According to DFT-PBEsol, rhombohedral MgCdAl$_{3}$GaO$_{8}$ [R3m, No. 160] has a volume of 10 Å³ per atom.
At the DFT-PBE level, rhombohedral Ga$_{2}$LaYO$_{6}$ [R32, No. 155] shows a volume of 12 Å³ per atom.
According to DFT-PBE, cubic ZnPb [Pm-3m, No. 221] has a volume of 25 Å³ per atom.
According to r²SCAN+D3(BJ)-ATM, monoclinic YGaAlN$_{3}$ [Cc, No. 9] has a volume of 13 Å³ per atom.
At the DFT-PBE level, tetragonal YScN$_{2}$ [P4/mmm, No. 123] shows a volume of 13 Å³ per atom.
At the MACE-MPA-0 (machine-learned potential) level, monoclinic CoPtSi$_{2}$ [P2$_{1}$, No. 4] shows a volume of 13 Å³ per atom.
According to DFT-PBEsol, tetragonal Cs$_{2}$TeBrCl$_{5}$ [I4mm, No. 107] has a volume of 32 Å³ per atom.
At the SevenNet-0 (machine-learned potential) level, PdAg2 [C2/m] shows a volume of 17 Å³ per atom.
At the SCAN level, rhombohedral CdHgZr$_{2}$S$_{6}$ [R32, No. 155] shows a volume of 23 Å³ per atom.
According to DFT-PBEsol, Sr2Bi [I4/mmm] has a volume of 38 Å³ per atom. Experiment gives it a volume of 36.98 Å³/atom (diffraction).
At the PET-OMat-S (machine-learned potential) level, orthorhombic TiNiSi$_{2}$ [Pmn2$_{1}$, No. 31] shows a volume of 13 Å³ per atom.
According to PET-OMat-S (machine-learned potential), monoclinic Ni$_{3}$Sn$_{4}$ [C2/m, No. 12] has a volume of 18 Å³ per atom. As measured, it has a volume of 17.86 Å³/atom (diffraction).
At the DFT (LDA) level, rhombohedral BiSbSeTe$_{2}$ [R3m, No. 160] shows a volume of 30 Å³ per atom.
According to PET-OMat-S+D3(BJ) (machine-learned potential), BiSbTeSe2 [R3m] has a volume of 29 Å³ per atom.
At the GFN1-xTB (tight binding) level, zinc blende AlAs [F-43m, No. 216] shows a volume of 22 Å³ per atom. Measurements on it find a volume of 22.67 Å³/atom (diffraction).
At the rev-vdW-DF2 level, monoclinic ordered SnS$_{1.5}$Se$_{0.5}$ [Cm, No. 8] shows a volume of 24 Å³ per atom.
At the PET-OMAD-S (machine-learned potential) level, triclinic HgZnSnSe$_{3}$S [P1, No. 1] shows a volume of 26 Å³ per atom.
According to DFT-PBEsol, face-centered cubic Cd has a volume of 21 Å³ per atom. Experimentally, Cd (P63/mmc) has a volume of 21.59 Å³/atom (diffraction).
At the DFT-PBEsol level, orthorhombic ordered Ta$_{0.25}$Nb$_{0.75}$O$_{2}$ [Cmmm, No. 65] shows a volume of 12 Å³ per atom.
At the Tersoff (force field) level, SiGe [Iba2] shows a volume of 20 Å³ per atom.
According to DFT-PBEsol, rhombohedral Nb$_{2}$WMo$_{2}$ [R-3m, No. 166] has a volume of 16 Å³ per atom.
According to EAM (force field), orthorhombic Ti$_{2}$Cu$_{12}$AlNi [Fmm2, No. 42] has a volume of 13 Å³ per atom.
At the MACE-MPA-0 (machine-learned potential) level, tetragonal LuNi$_{4}$P$_{2}$ [P4$_{2}$/mnm, No. 136] shows a volume of 13 Å³ per atom.
According to DFT-PBEsol, rhombohedral ZnSnSb$_{2}$ [R3m, No. 160] has a volume of 31 Å³ per atom.